Au₆LiSc [Fm3̄m], (331) slab
functional: r2SCAN meta-GGA
surface energy: 0.98 J/m²

Si2C5 [Pna21]
functional: r2SCAN meta-GGA
static permittivity: 8.7

Bi₂O₅Ti [Cmc2₁]
functional: G0W0@r2SCAN (with r2SCAN's spin-orbit coupling added)
calculated least direct gap by G0W0 with spin-orbit coupling: 4.13 eV
calculated excess of the least direct gap over the band gap by G0W0 with spin-orbit coupling: 0.03 eV

InAl4N5 [Cmc21]
functional: r2SCAN+rVV10
calculated band gap: 3.35 eV
experimental value: Al0.8In0.2N (alloy, P63mc): band gap = 4.24 eV (film, along c, 300 K, spectroscopic ellipsometry)

N₄NbZr₃ [Pm3̄m]
functional: r2SCAN meta-GGA
density: 7.49 g/cm³
energy above competing phases: 77 meV/atom
cohesive energy: 7.04 eV/atom
states at Fermi level: 0.39 per eV per atom

MoS₂Te₂Zr [P3̄m1], temperature: 300, bands: hse06, doping: 20
functional: r2SCAN's bands fitted to HSE06's (with spin-orbit coupling)
band gap of the bands used, in HSE06 with spin-orbit coupling, negative for an overlap: -0.03 eV

GeNb₂ [I4/mcm]
functional: r2SCAN meta-GGA
density: 8.40 g/cm³
energy above competing phases: 85 meV/atom
cohesive energy: 6.01 eV/atom
states at Fermi level: 0.62 per eV per atom

OsTeZr [F4̄3m]
functional: r2SCAN+rVV10
calculated band gap: 0.44 eV

As₂MoTe₂ [R3̄m]
functional: r2SCAN+rVV10
net moment: 0.00 μB per atom

SSeZn₂ [P4̄m2], temperature: 300, grain: 20
functional: Boltzmann equation in r2SCAN
mean lattice thermal conductivity at 300 K by the Boltzmann equation in r2SCAN: 18.88 W/(m K)
lattice thermal conductivity in its worst direction at 300 K by the Boltzmann equation in r2SCAN: 17.03 W/(m K)
ratio of the best direction's lattice thermal conductivity to the worst's at 300 K by the Boltzmann equation in r2SCAN: 1.16
mean width of the phonons, as a share of their frequency, at 300 K by the Boltzmann equation in r2SCAN: 1.36 %
share of the lattice thermal conductivity that is tunnelling between modes at 300 K by the Boltzmann equation in r2SCAN: 0.42 %
mean lattice thermal conductivity in r2SCAN at 300 K in grains of 20 nm: 3.5 W/(m K)

BaK₄O₁₂U₃ [Fmm2]
functional: r2SCAN+rVV10 with independent particles and HSE06's gap, at 589 nm
birefringence at 589 nm, if that lies below the direct gap: 0.023
refractive index at 589 nm, if that lies below the direct gap: 1.90

La3Th4N7 [R3]
functional: r2SCAN, from the optical spectrum
plasma energy of the free electrons: 4.63 eV

BH₄P [Pmn2₁], (021) slab
functional: r2SCAN+rVV10
surface energy: 0.14 J/m²

As₃S₄Si₃W₂ [P6̄]
functional: r2SCAN+rVV10
net moment: 0.00 μB per atom

K₄S₂SeZn [P1̄]
functional: HSE06 hybrid DFT
energy of formation: -1.14 eV per atom

Bi₂F₈Hg₄O₂Ta [Pc]
functional: r2SCAN+rVV10
energy of formation: -2.10 eV per atom

Ca2ThN2 [R-3m]
functional: r2SCAN+rVV10
energy of formation: -1.29 eV per atom

AgIrRa₆ [R3]
functional: r2SCAN meta-GGA
energy of formation: -0.13 eV per atom

O₅TiW [P4/n]
functional: r2SCAN+U
static permittivity: 20.3

Mo₂Nb₂O₁₁ [Cmm2]
functional: r2SCAN+U
bulk modulus: 114 GPa

F₈SSi [P1]
functional: r2SCAN+rVV10
density: 2.61 g/cm³
cohesive energy: 4.01 eV/atom

Mg₆O₈Ti [Fm3̄m]
functional: r2SCAN meta-GGA
energy of formation: -3.03 eV per atom

Co₃Ru [P6̄m2]
functional: r2SCAN meta-GGA
shear modulus: 115 GPa
Young's modulus: 297 GPa

AlBe₄Co [P6̄m2]
functional: r2SCAN meta-GGA
bulk modulus: 153 GPa